First-principles data

Crystal & Symmetry & Case & observed & Method & Remark & Result \\
\hline
Ba3SrNb2O9 & P-3m1 & +1.2% biaxial strain in the (0001) plane & - & DFT (PBEsol) & - & softest optical mode frequency at q = 0 (negative if unstable) -109.0 1/cm; relative permittivity ε$_r$ (electronic contribution, averaged over directions) 4.600; static refractive index n(0) averaged over directions 2.145; extraordinary minus ordinary refractive index -0.106 \\
zinc-blende CdTe & F-43m & +1.12% shear strain between [001] and [110] & unstrained CdTe (F-43m): thermal conductivity 7.5 W/(m K) (300 K), refractive index 2.74 (at 1550 nm); unstrained CdTe (zincblende, F-43m): electronic permittivity 7.1 (300 K) & r2SCAN meta-GGA & doubtful & relative permittivity ε$_r$ (electronic contribution, averaged over directions) 7.529; average lattice thermal conductivity at 300 K 6.495 W/mK; average κ$_L$ at 300 K (isotopically pure) 6.632 W/mK; static refractive index n(0) averaged over directions 2.744 \\
MgHfCoGa & F-43m & - & - & vdW-DF2 & - & DOS within ~0.2 eV of E$_F$ 0.717 states/eV per atom; ⟨v$_F$⟩ 3.146 10⁵ m/s \\
orthorhombic FeNi$_4$ & Immm, no. 71 & -1.5% biaxial strain parallel to (100) & - & EAM (force field) & - & energy relative to the unstrained structure 7.575 meV atom⁻¹; average of the two in-plane principal stresses (tension taken as positive) -7.857 GPa \\
cubic MgRh$_3$B & Pm$\bar{3}$m, no. 221 & - & - & LAK & - & DOS within ~0.2 eV of E$_F$ 0.701 states/eV per atom \\
orthorhombic NbMoPtAl$_5$ & Pmm2, no. 25 & - & - & HSE06 hybrid DFT & - & DOS within ~0.2 eV of E$_F$ 0.313 states/eV per atom \\
trigonal SnHg$_2$ZnTe$_4$ & P3m1, no. 156 & - & - & r²SCAN0 & doubtful & calculated band-gap energy 1.33 eV \\
Mg6SeTe5 & R3 & +3% biaxial strain in the (10-10) plane, other dimensions held & - & HSE06 hybrid DFT & - & calculated E$_g$ (direct) 2.815 eV; energy relative to the unstrained structure 15.00 meV atom⁻¹; average of the two in-plane principal stresses (tension taken as positive) 2.339 GPa \\
tetragonal AgCuIn$_2$Se$_4$ & I$\bar{4}$, no. 82 & at a pressure of 4 GPa & - & DFT-LDA & - & cell volume per atom 23.8 Å^3/atom \\
tetragonal V$_4$WAl & P4/mmm, no. 123 & - & - & r²SCAN+SOC & - & cell volume per atom 14.0 Å^3/atom \\
CuPt$_2$B & P$\bar{3}$m1, No. 164 & on the lattice of Pt2AgB & - & r2SCAN meta-GGA & - & basal-plane ρλ 16.82 10⁻¹⁶ Ω m²; out-of-plane (c-axis) ρλ product 12.23 10⁻¹⁶ Ω m² \\
trigonal Ti$_3$S$_3$SeTe$_2$ & P31m, no. 157 & - & - & rev-vdW-DF2 & - & DOS within ~0.2 eV of E$_F$ 0.388 states/eV per atom \\
Ga3AlN2As2 & Pmm2 & - & - & DFT-LDA & doubtful: it includes the strain energy of another functional's geometry & ΔH$_f$ -0.37 eV/atom \\
gamma′-Ni$_3$Ga & - & - & - & r2SCAN meta-GGA & - & softest optical mode frequency at q = 0 (negative if unstable) 183.6 1/cm \\
tetragonal LiYS$_2$ & I4$_1$/amd, no. 141 & - & - & DFT (PBEsol) & - & ΔH$_f$ -1.90 eV/atom \\
tetragonal Ti$_4$PtZn & P4/mmm, no. 123 & - & - & r2SCAN meta-GGA & - & ΔH$_f$ -0.48 eV/atom \\
tetragonal MgAg$_2$SnTe$_4$ & I$\bar{4}$, no. 82 & -2.4% uniaxial strain parallel to [100] & - & DFT (PBEsol) & - & softest optical mode frequency at q = 0 (negative if unstable) 27.52 1/cm \\
tetragonal InAlP$_2$ & I$\bar{4}$2d, no. 122 & -3% biaxial strain parallel to (001) & - & PET-OMat-S (machine-learned potential) & - & cell volume per atom 22.7 Å^3/atom \\
trigonal Ta$_5$NbC$_3$ & P3m1, no. 156 & - & - & DFT (PBEsol) & - & DOS within ~0.2 eV of E$_F$ 0.242 states/eV per atom; G$_{VRH}$ 144.2 GPa; VRH Young's modulus 366.2 GPa; elastic stiffness constant C$_{11}$ 485.3 GPa; elastic stiffness constant C$_{12}$ 165.2 GPa; elastic stiffness constant C$_{13}$ 145.1 GPa \\
triclinic KSnAlF$_6$ & P1, no. 1 & - & - & HSE06 hybrid DFT & doubtful & CBM effective mass 0.72 m_e \\
Heusler ZrNi$_2$In & Fm$\bar{3}$m, no. 225 & - & - & LAK & - & DOS within ~0.2 eV of E$_F$ 0.802 states/eV per atom; ⟨v$_F$⟩ 3.399 10⁵ m/s \\
KRbNa2ZrS3Se & Cm & - & - & DFT-LDA & doubtful: the cell and its end members may not have kept one structure & ΔE$_{mix}$ vs. P1 Rb$_2$Na$_2$ZrS$_3$Se and P1 K$_2$Na$_2$ZrS$_3$Se -0.200 meV atom⁻¹ \\
monoclinic SnGe$_2$Si$_2$ & Cm, no. 8 & - & - & r2SCAN meta-GGA & - & ΔH$_f$ 0.07 eV/atom \\
cubic ScPdNi$_4$ & F$\bar{4}$3m, no. 216 & - & - & SevenNet-0 (machine-learned potential) & - & longitudinal sound velocity v$_l$ (polycrystalline) 5.505 km s⁻¹; polycrystalline transverse sound velocity 2.400 km s⁻¹; θ$_D$^el 343.4 K \\